Simulation summary

compound & symmetry & system & theory & volume [Å3/atom] & measured \\
\hline
RhSr$_2$O$_5$ & #14 & - & r²SCAN & 13.4 & - \\
PtCr & #123 & - & PBEsol & 13.4 & - \\
Hg2CdSeS2 & Cmc21 & - & r2SCAN+rVV10 & 26.5 & - \\
beta-Co2As2O7 & C2/m & - & r2SCAN+U & 11.9 & Co2As2O7 (P-1): volume = 11.81 Å³/atom (295 K, diffraction) \\
Ni3In2Bi5 & C2/m & - & r²SCAN & 24.6 & - \\
NiMgGe$_3$As$_4$ & #2 & no spin & r2SCAN+rVV10 & 21.0 & - \\
HfInScS$_5$ & #8 & - & r2SCAN+rVV10 & 22.5 & - \\
NiCu2GeP4 & P21 & - & r2SCAN+rVV10 & 15.6 & - \\
Si$_{10}$B$_{11}$ & #2 & no spin & r²SCAN & 13.3 & - \\
Ti$_3$ScO$_6$ & #11 & - & r2SCAN+U & 10.6 & - \\
Mn$_3$CdSe$_4$ & #51 & - & HSE06 & 21.1 & - \\
CuHfTaTe5 & P21/c & - & r2SCAN+rVV10 & 28.8 & - \\
Ti2MnGa5 & P4/mmm & - & PBEsol & 14.3 & - \\
LuLaTe$_3$ & #62 & - & r2SCAN+rVV10 & 31.2 & - \\
ZrMnGeN$_3$ & #186 & - & r²SCAN & 12.1 & - \\
GaZnAsPo & #160 & - & r²SCAN & 26.9 & - \\
Ti$_2$BC & #63 & - & r²SCAN & 10.5 & - \\
CoGeNS$_2$ & #1 & - & r2SCAN+rVV10 & 20.0 & - \\
Ba2Cu2Se3 & Cm & - & r²SCAN & 30.0 & - \\
Pd$_5$Si$_3$ & #62 & no spin & r²SCAN & 14.3 & - \\
tellurium(IV) oxide & #122 & - & r2SCAN+D4 & 14.4 & TeO2 (P41212): volume = 14.66 Å³/atom (diffraction) \\
CaSn(CO3)2 & P21/c & - & r²SCAN & 12.3 & - \\
Ag3RhHfO5 & P31m & - & r²SCAN & 14.0 & - \\
Cu2ZnAs2 & P3m1 & - & r2SCAN+rVV10 & 17.1 & - \\
Pt$_2$NiScLa$_2$C$_4$ & #25 & - & r²SCAN & 16.0 & - \\
WCs$_4$S$_5$ & #11 & - & r²SCAN & 37.7 & - \\
Cu$_2$Co$_6$Ti$_7$Sb$_8$ & #44 & - & r²SCAN & 17.6 & - \\
ScMnMgO$_4$ & #19 & - & r2SCAN+U & 11.3 & - \\
Y2TaTe5 & P-1 & - & r2SCAN+rVV10 & 32.0 & - \\
Pd$_3$Co$_5$ & #65 & - & r²SCAN & 12.9 & - \\
TiAl$_2$S$_4$ & #59 & - & r2SCAN+rVV10 & 18.0 & - \\
Fe$_3$As & #194 & - & r²SCAN & 12.6 & - \\